{"formula": "nickel zinc silicide (Ni3ZnSi2)", "sg": "P6/mmm", "xc": "PBEsol", "resistivity times mean free path, ρλ (in the basal plane) [10⁻¹⁶ Ω m²]": 19.66, "resistivity times mean free path, ρλ (along c) [10⁻¹⁶ Ω m²]": 6.169, "Poisson's ratio (Hill average)": 0.277, "longitudinal speed of sound in a polycrystal [km/s]": 6.729, "transverse speed of sound in a polycrystal [km/s]": 3.735, "elastic Debye temperature [K]": 529.6}
{"formula": "lithium iridium bismuth oxide (LiIrBi2O6)", "sg": "R3", "xc": "TM", "density of states within about 0.4 eV of the Fermi level [states/eV per atom]": 0.496}
{"formula": "strontium calcium zinc arsenide (SrCaZnAs2)", "sg": "Cmc21", "case": "-0.8% biaxial strain in the (100) plane", "xc": "rev-vdW-DF2", "calculated smallest direct gap [eV]": 0.705}
{"formula": "W-Co-Ni compound W2CoNi", "sg": "Pmm2", "xc": "r2SCAN", "volume [Å³/atom]": 12.9}
{"formula": "Ga4InAs2Sb3", "sg": "R3m", "case": "+1.5% uniaxial strain along [0001]", "xc": "r2SCAN+SOC", "density of states within about 0.2 eV of the Fermi level [states/eV per atom]": 0.014}
{"formula": "Hf2SSe2Te", "sg": "P3m1", "xc": "TM", "density of states within about 0.2 eV of the Fermi level [states/eV per atom]": 0.182}
{"formula": "Ge6S5Se", "sg": "C2/m", "xc": "PET-MAD-S 1.6 (machine-learned potential)", "remark": "without LO-TO splitting", "highest zone-center phonon [cm-1]": 207}
{"formula": "Y-Au-In compound Y3Au2In", "sg": "P4/mmm", "xc": "HSE06", "elastic constant C33 [GPa]": 102.1, "elastic constant C44 [GPa]": 45.24, "Poisson's ratio (Hill average)": 0.297, "longitudinal speed of sound in a polycrystal [km/s]": 3.749, "transverse speed of sound in a polycrystal [km/s]": 2.013, "elastic Debye temperature [K]": 230.6}
{"formula": "zirconium sulfide (Zr2S)", "sg": "P63/mmc", "case": "+1.5% uniaxial strain along [0001]", "xc": "r2SCAN+SOC", "volume [Å³/atom]": 20.6}
{"formula": "gold chromium sulfide (AuCrS2)", "sg": "R-3m", "case": "-1% biaxial strain in the (10-10) plane", "xc": "r2SCAN50", "volume [Å³/atom]": 19.1, "observed": "unstrained AuCrS2 (R3m): volume 18.78 Å³/atom (diffraction)"}
{"formula": "Pt-Cd-Cu compound Pt2CdCu", "sg": "P4/mmm", "xc": "r2SCAN", "density [g/cm³]": 15.50, "mean distance to the nearest neighbour [Å]": 2.673, "lattice constant a [Å]": 2.895, "lattice constant c [Å]": 7.235, "mean distance from the Cu site to its 12 nearest neighbours [Å]": 2.706}
{"formula": "lead bismuth sulfide (PbBi2S4)", "sg": "R-3m", "xc": "rVV10", "calculated smallest direct gap [eV]": 0.622}
{"formula": "bismuth telluride (Bi2Te3)", "sg": "Pnma", "xc": "HSE06+D3(BJ)", "volume [Å³/atom]": 31.8, "observed": "Bi2Te3 (R-3m): volume 33.87 Å³/atom (diffraction)"}
{"formula": "V2HfS4Se2", "sg": "P-3m1", "xc": "r2SCAN+D3(BJ)", "volume [Å³/atom]": 20.2}
{"formula": "calcium palladium telluride (CaPdTe)", "sg": "F-43m", "xc": "PBEsol", "remark": "doubtful: the gap is so narrow that the bands may be crossed or inverted", "calculated smallest direct gap [eV]": 0.044}
{"formula": "cesium cadmium zirconium oxide (Cs2CdZrO4)", "sg": "I-4", "xc": "optB88-vdW", "formation energy [eV/atom]": -2.32}
{"formula": "Ti-Pt compound Ti5Pt", "sg": "Cmmm", "xc": "PBEsol", "bulk modulus [GPa]": 142}
{"formula": "Be2Zn3SSe4", "sg": "R3m", "xc": "r2SCAN", "lowest optical phonon at the zone centre (negative if imaginary) [cm⁻¹]": 44.11, "mean electronic relative permittivity": 5.850, "long-wavelength refractive index (mean over directions)": 2.419, "birefringence (extraordinary less ordinary index)": 0.015}
{"formula": "TiHf2SiO8", "sg": "I-4m2", "xc": "vdW-DF-C09", "remark": "doubtful: it includes the strain energy of another functional's geometry", "energy of mixing from HfSiO4 and HfTiO4 in the I41/amd structure [meV/atom]": 8.780}
{"formula": "V-Pt-Ga compound VPt2Ga", "sg": "Fm-3m", "xc": "PBEsol", "magnetic moment [μB/atom]": 0.43}
{"formula": "V-W compound VW", "sg": "Fd-3m", "xc": "PBEsol", "density of states within about 0.2 eV of the Fermi level [states/eV per atom]": 0.878, "mean Fermi velocity [10⁵ m/s]": 5.230}
{"formula": "Ta-Ag-Ga compound Ta2AgGa5", "sg": "P4/mmm", "xc": "PBEsol", "remark": "without LO-TO splitting", "highest zone-center phonon [cm-1]": 208}
{"formula": "TiAuGa", "sg": "F-43m", "xc": "HSE06", "lowest optical phonon at the zone centre (negative if imaginary) [cm⁻¹]": 186.1}
{"formula": "Co-Ni-Mn compound CoNi3Mn2", "sg": "P3m1", "xc": "PBEsol", "lowest optical phonon at the zone centre (negative if imaginary) [cm⁻¹]": 82.72}
{"formula": "ScSnTe3", "sg": "P-31m", "xc": "PET-OMat-S+D3(BJ) (machine-learned potential)", "lowest optical phonon at the zone centre (negative if imaginary) [cm⁻¹]": 37.10}
{"formula": "Li2Tl2SSe3", "sg": "C2", "xc": "MACE-MPA-0+D3(BJ) (machine-learned potential)", "bulk modulus [GPa]": 34}
{"formula": "Au-In compound Au3In", "sg": "Pmm2", "xc": "r2SCAN", "formation energy [eV/atom]": -0.11}
{"formula": "titanium cobalt antimonide (TiCoSb)", "sg": "P4/nmm", "xc": "LDA", "lowest optical phonon at the zone centre (negative if imaginary) [cm⁻¹]": 85.05}
{"formula": "Ta-Mo-Pt compound Ta5MoPt2", "sg": "P-4m2", "xc": "PET-MAD-S 1.6 (machine-learned potential)", "volume [Å³/atom]": 16.8}
{"formula": "thallium lead chloride (Tl2PbCl6)", "sg": "P-3m1", "xc": "HSE06", "formation energy [eV/atom]": -0.90}
{"formula": "Ba-Zn-Ni compound BaZn2Ni", "sg": "R-3m", "xc": "MACE-MPA-0 (machine-learned potential)", "bulk modulus [GPa]": 47}
{"formula": "Co-Cu-In compound CoCuIn3", "sg": "P3m1", "xc": "PBEsol", "bulk modulus [GPa]": 102}